Computed values

| Formula | Space group | System | lab value | Method | Result |
|---|---|---|---|---|---|
| GaAsSe3 | Cmc2_1 | - | - | G₀W₀@r²SCAN (with r²SCAN's spin-orbit coupling added) | calculated lowest direct energy gap at the G0W0 level including spin–orbit interaction 1.95 eV; calculated direct QP gap minus fundamental QP gap (G_0W_0, SOC included) 0.36 eV |
| BaInSnH | P3m1 | - | - | HSE | calculated smallest valence-to-conduction band separation at the same k-point 0.84 eV; calculated band gap including spin-orbit coupling 0.64 eV; ρ_calc 5.78 g/cm3; energy relative to the most stable decomposition products -27 meV atom⁻¹ |
| Ga2SiSe | I-42d | nickel in an interstitial position (Ni_i) | - | the study of a defect in HSE06 (with r²SCAN's lattice and size correction) | donor ionisation energy E_C − E_D calculated with HSE06 0.82 eV; HSE06 depth of the defect's deepest level from the nearer band edge 0.82 eV |
| SrNi2(AsO4)2 | R-3 | - | - | r²SCAN+U+rVV10 | ρ_calc 5.23 g/cm3; energy relative to the most stable decomposition products 9 meV atom⁻¹ |
| Y2Mo4O15 | P21/c | (111) surface | - | r²SCAN | E_surf 0.5 J/m² |
| TiNbGa | P63/mmc | (11-24) surface | - | r²SCAN | E_surf 2.3 J/m² |
| BaSr7Cu16Si8Se32 | I222 | (001) surface plane | - | r²SCAN | E_surf 0.3 J/m² |
| Y2Au2Zn15 | R-3m | - | - | r²SCAN | enthalpy of formation -0.3 eV per atom |
| TaMnPt6 | P4/mmm | (111) surface plane | - | r²SCAN | workfunction 5.0 eV |
| NaNbSe2 | P6_3/mmc | - | volume 20.10 Å³/atom (diffraction) | r²SCAN+rVV10 | mean atomic volume 20 Å³ per atom |
| Sc6S5 | C2/m | - | - | r²SCAN | enthalpy of formation -1.9 eV per atom |
| Mg3CdS4 | P-43m | - | - | r²SCAN+rVV10 | B_0 61 GPa |
| NbS3-HP | - | - | - | rev-vdW-DF2 | magnetization M 0.0 μB per atom |
| CaNb2O6 | Pbcn | - | - | r²SCAN+U, scaled to measurement | E_em(Mn²⁺) from r²SCAN+U 1.95 eV |
| Bi3SeS3 | P2_1/m | neutral vacancy on the bismuth sublattice (V_Bi) | - | r²SCAN+rVV10 | M_tot(with vacancy) − M_tot(pristine) 0.00 μB |
| Ti2N | P-31m | - | Ti2N (P42/mnm): density 4.913 g/cm³ (X-ray density) | r²SCAN | ρ_calc 4.99 g/cm3; energy relative to the most stable decomposition products 66 meV atom⁻¹; cohesive energy 6.11 eV per atom; D(E_F) 0.70 per eV per atom |